First-principles data

Calculations on HfSn3S4Se4 [Cm] with TM (remark: doubtful: it includes the strain energy of another functional's geometry) yield a formation energy per atom of -0.72 eV/atom.
Calculations on orthorhombic Zr3Hf2TiGeSi2 [Amm2, no. 38] with DFT-PBEsol yield a formation energy per atom of -0.78 eV/atom.
Calculations on a neutral v_{In} center (site 3 of 3) in monoclinic In5S7 (indium sulfide) [C2/m, no. 12] (S-rich case, periodic cell with 36 atoms) with SOGGA (remark: doubtful: it includes the strain energy of another functional's geometry) yield an E_form of -0.39 eV.
With HSE06+D3(BJ), we obtain for a neutral Mo_{Nb} center (site 1 of 2) in orthorhombic Nb2MoVS8 (niobium molybdenum vanadium sulfide) [Pmm2, no. 25] (24-atom supercell, elemental reference states) (remark: doubtful: it includes the strain energy of another functional's geometry) an E_form of 0.75 eV.
With HSE06+D3, we obtain for a free-standing 2D crystal of monoclinic ordered Hf0.4Zr0.6S1.4Se0.6 [Cm, no. 8] (2 monolayers) a valence band maximum below the vacuum level of 6.51 eV.
With WC, we obtain for double perovskite Ca2CrSbO6 (remark: doubtful) a hole effective mass (harmonic mean over directions) of 2.442 m₀.
With DFT-r2SCAN, we obtain for a S_{P} center (site 1 of 4) in rhombohedral ordered AlP0.8Sb0.2 [R3m, no. 160] (1 out of 12) a lattice parameter along the a axis of 3.969 Å, a length of lattice vector c of 48.51 Å, a ⟨dNN⟩ (dopant site, 4-fold coordination) of 2.455 Å and a ΔV_atom/V_atom of -0.368 %.
With rMS-RPBEl, we obtain for the (110) surface of tetragonal intermetallic Ti2Fe [I4/mmm, no. 139] (slab thickness = 12.5 Å) (remark: doubtful: it includes the strain energy of another functional's geometry) a surface energy γ of 2.10 J m-2.
With DFT-HSE06, we obtain for a neutral v_{Te} center (next to 1 Cd and 3 Zn) in tetragonal ordered Cd0.2Zn0.8Te [I-4, no. 82] (30-atom supercell, elemental reference states) (remark: doubtful: it includes the strain energy of another functional's geometry) an E_form of 3.02 eV.
Calculations on the (110) surface of NiCuAl [I4mm] (6.2 Å film) with DFT-r2SCAN yield a ⟨dNN⟩ of 2.417 Å, a slab thickness between the outermost nuclei of 4.244 Å and a shortest interatomic distance of 2.343 Å.
Experiment gives Fe3Ge (Pm-3m) an ordered moment of 2.2 μB (for Fe, by magnetisation measurements). Calculations on L12 Fe3Ge with HSE03 yield a density of electronic states g(E) within roughly 0.4 eV on either side of the Fermi level of 0.416 states/eV per atom, a spin polarization P close to the Fermi level of -34.20 % and a largest atomic spin magnetic moment of 3.005 μB.
With DFT-PBEsol, we obtain for hexagonal intermetallic Sr3Ni [P6322, no. 182] a formation energy per atom of 0.01 eV/atom.